Computed values

According to r²SCAN, HgSSeZn (P3m1) (-4.5% biaxial strain in the (10-10) plane, other dimensions held) (remark: without LO-TO splitting) has a highest Γ-point phonon frequency of 345 cm⁻¹.
At the HSE06 level, perovskite KO₃Ta shows a theoretical Eg (direct) of 4.235 eV. In the lab, KO3Ta (Pm-3m) shows a smallest direct gap of 4.35 eV (single crystal, spectroscopic ellipsometry).
At the PBEsol level, CdSe₂Sn (P3m1) (on the lattice of PbCdSe2) shows a theoretical electronic band gap of 0.31 eV.
At the PBEsol level, CrFePt₆ (P4/mmm) (+1.6% biaxial strain in the (110) plane) shows a V/N of 14.6 Å³/atom.
According to r²SCAN, Sc2Cu4SiGeC2 (Amm2) has a theoretical electronic band gap of 0.00 eV.
According to SCAN, zinc-blende AlSb has a theoretical Eg (direct) of 1.818 eV. Measurements on AlSb (F-43m) find a smallest direct gap of 2.22 eV (300 K).
According to HSEsol, HfS₂ (Pa3̄) has a theoretical electronic band gap of 1.12 eV. In the lab, HfS2 (P-3m1) shows a band gap of 1.96 eV (indirect).
According to HSE06, Al₂CaO₆Si (Cc) has a V/N of 10.6 Å³/atom.